Calculated properties

- ScPuNSe2 (P4/nmm): r2SCAN net magnetization 0.77 μ_B/atom
- rock salt SmS, 4f electrons not frozen in the core: PBEsol E_form -2.26 eV atom⁻¹ [measured: formation enthalpy = -103.2 kcal/mol (298 K)]
- cubic BAs (F-43m, cubic), defect pair of a beryllium-for-boron substitution and a carbon-for-arsenic substitution (Be_B–C_As): r2SCAN transition level ε(-1/-2) measured from the VBM 0.34 eV
- LaNi5Sn (P63/mmc), neutral La vacancy, site 2c at 1/3 2/3 0.25, La-rich: r2SCAN (remark: ends as Ni on La's site, 4.9 Å from a vacancy of Ni) defect formation enthalpy ΔH_f 3.21 eV
- SrCuSeF (P4/nmm, tetragonal): GW (G₀W₀@r2SCAN) calculated energy band gap 2.84 eV [measured: SrCuSeF (P4/nmm): band gap = 2.8 eV (film, UV-vis-NIR optical transmission)]
- Bi(SO4)F (C2/m, monoclinic), hole-type charge carriers: HSE06 + spin-orbit coupling S at carrier concentration 1e+18 cm⁻³ and T = 900 K 751 uV/K, S at carrier concentration 1e+19 cm⁻³ and T = 900 K 553 uV/K, S at carrier concentration 1e+20 cm⁻³ and T = 900 K 354 uV/K, S at carrier concentration 1e+21 cm⁻³ and T = 900 K 158 uV/K
- MgNiIrSn (I-4m2, tetragonal), Mössbauer hyperfine parameters of 193Ir: r2SCAN Ir quadrupole splitting 1.06 mm/s, V_zz(Ir) 6.86 ×10²¹ V/m², EFG asymmetry parameter η at the Ir site 0.00
- Mn(CO3)(O2) (P1, triclinic): r2SCAN+U+rVV10 electron band mass 5.20 m₀